DFT results

## Tc4Fe3Ga2 (No. 2)
r2SCAN results
largest local moment: 2.75 μB
net magnetization: 0.00 T
modulus of the electron spin polarization P(EF): 0.00 %
FM stabilisation energy against the most favourable competing order: -4 meV per magnetic atom

## Ca3Cu12RhSn16O48 (No. 1)
HSE06 results
remark: the magnetic order is undecided
largest local moment: 2.11 μB
net magnetization: 0.12 T
FM stabilisation energy against the most favourable competing order: -2 meV per magnetic atom

## NiV2O6 (P-1)
r2SCAN+U results
remark: the magnetic order is undecided
largest local moment: 1.67 μB
net magnetization: 0.24 T
FM stabilisation energy against the most favourable competing order: -1 meV per magnetic atom

## Ho5CoSb2 (No. 62)
r2SCAN+rVV10 results
remark: 4f moments left out; the magnetic order is undecided
largest local moment: 0.56 μB
net magnetization: 0.01 T
modulus of the electron spin polarization P(EF): 32 %
FM stabilisation energy against the most favourable competing order: 3 meV per magnetic atom

## gamma-FeO(OH) (No. 36)
r2SCAN+U+rVV10 results
largest local moment: 3.97 μB
net magnetization: 0.00 T
FM stabilisation energy against the most favourable competing order: -106 meV per magnetic atom
observed: FeO(OH) (Pnma): ordered moment 3.64 μB (for Fe, at 65 K, by neutron diffraction, on a powder); FeO(OH) (goethite, Pnma): saturation magnetisation 0.0025 T (weak moment from uncompensated spins at vacancies)

## FeCrTeO6 (No. 113)
r2SCAN+U results
largest local moment: 4.01 μB
net magnetization: 0.00 T
FM stabilisation energy against the most favourable competing order: -52 meV per magnetic atom

## Y3AgN (No. 221)
r2SCAN results
largest local moment: 0.12 μB
net magnetization: 0.13 T
modulus of the electron spin polarization P(EF): 34 %
FM stabilisation energy against the most favourable competing order: 11.7 meV per magnetic atom

## TbMnO4 (No. 141)
r2SCAN+U results
remark: 4f moments left out
largest local moment: 1.53 μB
net magnetization: 0.00 T
FM stabilisation energy against the most favourable competing order: -6 meV per magnetic atom

## ReSi23O48 (No. 1)
r2SCAN results
remark: the magnetic order is undecided
largest local moment: 0.41 μB
net magnetization: 0.01 T
FM stabilisation energy against the most favourable competing order: 0.0 meV per magnetic atom

## AgCrP2S6 (No. 15)
r2SCAN+rVV10 results
largest local moment: 2.80 μB
net magnetization: 0.00 T
FM stabilisation energy against the most favourable competing order: -1 meV per magnetic atom

## La7InAl7TiO24 (No. 1)
r2SCANh results
remark: the magnetic order is undecided
largest local moment: 0.69 μB
net magnetization: 0.03 T
FM stabilisation energy against the most favourable competing order: 0.0 meV per magnetic atom

## Ce3Te4 (No. 220)
r2SCAN results
remark: the magnetic order is undecided
largest local moment: 1.23 μB
net magnetization: 0.20 T
modulus of the electron spin polarization P(EF): 98 %
FM stabilisation energy against the most favourable competing order: 14 meV per magnetic atom
observed: ordered moment 0.66 μB (for Ce, at 1.5 K, by neutron diffraction, on a powder)

## ZnMnSnO4 (No. 91)
r2SCAN+U results
largest local moment: 4.18 μB
net magnetization: 0.00 T
FM stabilisation energy against the most favourable competing order: -34 meV per magnetic atom

## CaLa5Sn3 (P63/mcm)
r2SCAN results
largest local moment: 0.62 μB
net magnetization: 0.14 T
modulus of the electron spin polarization P(EF): 24 %
FM stabilisation energy against the most favourable competing order: 15 meV per magnetic atom

## V2RuGe (No. 216)
r2SCAN results
largest local moment: 1.87 μB
net magnetization: 0.42 T
modulus of the electron spin polarization P(EF): 87 %
FM stabilisation energy against the most favourable competing order: 57 meV per magnetic atom

## Y3Fe2Si3 (No. 63)
r2SCAN results
largest local moment: 2.36 μB
net magnetization: 0.00 T
modulus of the electron spin polarization P(EF): 0.00 %
FM stabilisation energy against the most favourable competing order: -53 meV per magnetic atom

## Sc3VO6 (No. 206)
r2SCAN+U results
largest local moment: 1.58 μB
net magnetization: 0.00 T
FM stabilisation energy against the most favourable competing order: -1 meV per magnetic atom

## Ca2V3O8 (No. 12)
r2SCAN results
remark: the magnetic order is undecided
largest local moment: 0.80 μB
net magnetization: 0.22 T
FM stabilisation energy against the most favourable competing order: 1 meV per magnetic atom

## Sr3MnTi2O9 (No. 123)
r2SCAN results
largest local moment: 2.41 μB
net magnetization: 0.00 T
FM stabilisation energy against the most favourable competing order: -62 meV per magnetic atom

## ZnRu4O10 (P42/mnm)
r2SCAN results
largest local moment: 1.09 μB
net magnetization: 0.00 T
modulus of the electron spin polarization P(EF): 0.00 %
FM stabilisation energy against the most favourable competing order: -81 meV per magnetic atom

## CoNi7 (No. 225)
r2SCAN results
largest local moment: 1.96 μB
net magnetization: 0.95 T
modulus of the electron spin polarization P(EF): 72 %
FM stabilisation energy against the most favourable competing order: 38 meV per magnetic atom

## Ag3P2O7 (No. 74)
r2SCAN results
largest local moment: 0.39 μB
net magnetization: 0.00 T
FM stabilisation energy against the most favourable competing order: -32 meV per magnetic atom

## BaEr2CoO5 (No. 71)
r2SCAN+U results
remark: 4f moments left out
largest local moment: 2.44 μB
net magnetization: 0.00 T
FM stabilisation energy against the most favourable competing order: -62 meV per magnetic atom

## SrLaMnNbO6 (No. 7)
r2SCAN results
largest local moment: 4.13 μB
net magnetization: 0.00 T
FM stabilisation energy against the most favourable competing order: -12 meV per magnetic atom

## Pb7Sn8NbTe16 (No. 8)
r2SCANh results
largest local moment: 2.10 μB
net magnetization: 0.03 T

## Ho3CrO6 (R-3)
r2SCAN+U results
remark: 4f moments left out; the magnetic order is undecided
largest local moment: 2.51 μB
net magnetization: 0.26 T
FM stabilisation energy against the most favourable competing order: 0.0 meV per magnetic atom

## Tm3Al4 (No. 71)
r2SCAN results
remark: 4f moments left out; the magnetic order is undecided
largest local moment: 0.17 μB
net magnetization: 0.07 T
modulus of the electron spin polarization P(EF): 22 %
FM stabilisation energy against the most favourable competing order: 3 meV per magnetic atom

## RbScCl3 (No. 194)
r2SCAN+rVV10 results
remark: the magnetic order is undecided
largest local moment: 0.12 μB
net magnetization: 0.02 T
modulus of the electron spin polarization P(EF): 52 %
FM stabilisation energy against the most favourable competing order: 1 meV per magnetic atom

## NiMn2N2 (No. 139)
r2SCAN results
largest local moment: 3.21 μB
net magnetization: 0.03 T
modulus of the electron spin polarization P(EF): 0.00 %
FM stabilisation energy against the most favourable competing order: -153 meV per magnetic atom

## Mn2VGe (No. 225)
r2SCAN+rVV10 results
largest local moment: 3.46 μB
net magnetization: 1.04 T
modulus of the electron spin polarization P(EF): 43 %

## spinel CdCr2O4 (No. 227)
r2SCAN results
largest local moment: 2.45 μB
net magnetization: 0.00 T
FM stabilisation energy against the most favourable competing order: -2 meV per magnetic atom

## Fe14InSi (No. 123)
r2SCAN results
largest local moment: 2.97 μB
net magnetization: 2.19 T
modulus of the electron spin polarization P(EF): 45 %
FM stabilisation energy against the most favourable competing order: 44 meV per magnetic atom